Calculated properties

spinel Mg₂SiO₄ by r2SCAN (remark: without LO-TO splitting) -> top optical phonon 833 cm-1; vs lab value: highest zone-centre phonon = 834 cm⁻¹ (Raman)
ZrSi₅C₅Sn (space group No. 143) by PET-OMat-S (machine-learned potential) (remark: without LO-TO splitting) -> top optical phonon 722 cm-1
hcp Ag, +0.5% axial strain in the [0001] direction by LDA (remark: without LO-TO splitting) -> top optical phonon 184 cm-1
Pd₂Pb₃ intermetallic (space group No. 164) by PET-MAD-S 1.6 (machine-learned potential) (remark: without LO-TO splitting) -> top optical phonon 102 cm-1